Simulation summary

We ran r²SCAN on LaSc₂Ni [P4/mmm, No. 123] (remark: without LO-TO splitting) and found that its ω_max(Γ) is 235 cm^-1.
We ran vdW-DF3-opt2 on Ga₄PAsSb₂ [Pmm2, No. 25] (+1.5% uniaxial strain along [010], other dimensions held) and found that its min. optical phonon freq. at Γ (imag. as negative) is 55.93 cm^-1.
We ran WC on Ti₂GaGe₃ [Amm2, No. 38] (+2.4% biaxial strain in the (001) plane) and found that its DOS within ~0.2 eV of EF is 0.359 states/eV per atom.
We ran GGA-PBEsol on ordered Hg₀.₅Cd₀.₅Te [Cm, No. 8] and found that its V/N is 34.3 Å³/atom.
We ran r2SCAN+D3(BJ) on Be4SO3 [Amm2] (+1% biaxial strain in the (001) plane) and found that its V/N is 8.9 Å³/atom.
We ran GGA-PBEsol on CsCdCl₃ [P6₃/mmc, No. 194] and found that its min. optical phonon freq. at Γ (imag. as negative) is 18.06 cm^-1, its average high-frequency dielectric constant is 3.100, its n∞ (orientational average) is 1.761 and its linear birefringence (e-ray index minus o-ray index) is 0.060.
When hexagonal TiB₂ (-1.5% uniaxial strain along [11-20]) is calculated with r²SCAN, the min. optical phonon freq. at Γ (imag. as negative) is 516.7 cm^-1.
We ran r²SCAN on Mg4AuTl [I422] and found that its mass density is 6.227 g/cm3, its average nearest-neighbor distance is 2.896 Å, its a is 6.710 Å, its lattice constant c is 5.906 Å and its average distance from the Au site to its 10 nearest neighbors is 2.907 Å.
We ran HSE on RbNa2P [Pmmn] and found that its calculated direct band gap is 0.819 eV.
We ran r²SCAN on Sr₄Mg₂Sb₃As [Cm, No. 8] and found that its total (electronic + ionic) dielectric constant is 14.3.
We ran rev-vdW-DF2 on Li₃HfZr₂Se₆ [P-31m, No. 162] and found that its V/N is 20.1 Å³/atom.
We ran r²SCAN on TaNbP2 [Pmm2] (-1.5% biaxial strain in the (010) plane) and found that its V/N is 15.6 Å³/atom.
When ordered Ge₀.₂₅Si₀.₇₅O₂ [Pmmm, No. 47] is calculated with r²SCAN (remark: without LO-TO splitting), the ω_max(Γ) is 946 cm^-1.
When V₃NbRu₂ [P4/mmm, No. 123] is calculated with GGA-PBEsol, the bulk elastic modulus is 241 GPa.
We ran mBJ on MgZn₂O₃ [P3m1, No. 156] and found that its calculated band gap is 3.05 eV. Experiment gives MgZn2O3 (alloy, P63mc) a band gap of 3.99 eV (film, optical transmission).
We ran r²SCAN on BeCdSSe [Pmm2, No. 25] and found that its orientationally averaged effective hole mass (harmonic average) is 0.403 m_e, its modulus of rigidity (Hill average) is 29.58 GPa, its Young's modulus (Voigt–Reuss–Hill average) is 77.78 GPa, its Poisson's ratio (Hill) is 0.315 and its longitudinal acoustic velocity (polycrystalline average) is 4.868 km/s.
When V₃WAl₂C₂ [P3m1, No. 156] is calculated with GGA-PBEsol, the DOS within ~0.2 eV of EF is 0.535 states/eV per atom, the modulus of rigidity (Hill average) is 139.3 GPa, the Young's modulus (Voigt–Reuss–Hill average) is 336.7 GPa, the single-crystal elastic constant C11 is 365.6 GPa, the single-crystal elastic constant C12 is 77.93 GPa and the single-crystal elastic constant C13 is 127.5 GPa.
When Ga₄CO₄ [I-4, No. 82] (+1% uniaxial strain along [110]) is calculated with GGA-PBEsol, the min. optical phonon freq. at Γ (imag. as negative) is 151.0 cm^-1, the average high-frequency dielectric constant is 4.478 and the n∞ (orientational average) is 2.116.
We ran r²SCAN on LiBeZrAu [F-43m, No. 216] and found that its V/N is 15.3 Å³/atom.
When Cd2SPo [I-42d] is calculated with HSE, the formation enthalpy is -0.57 eV/atom.
When Ag₂SbAlTe₄ [I-4, No. 82] is calculated with HSE, the V/N is 34.1 Å³/atom.
We ran SevenNet-0+D3(BJ) (machine-learned potential) on RbK₄AuSb₂ [R-3m, No. 166] and found that its min. optical phonon freq. at Γ (imag. as negative) is 36.51 cm^-1.
When Zn₂Cd₂SSe₂Te [Amm2, No. 38] is calculated with LC-ωPBE (remark: doubtful: it includes the strain energy of another functional's geometry), the alloy formation enthalpy from the Amm2 parent compounds Cd₄SSe₂Te and Zn₄SSe₂Te is 17.04 meV atom⁻¹.
When NbBSe [R-3m, No. 166] is calculated with r2SCAN+rVV10, the DOS within ~0.2 eV of EF is 0.207 states/eV per atom.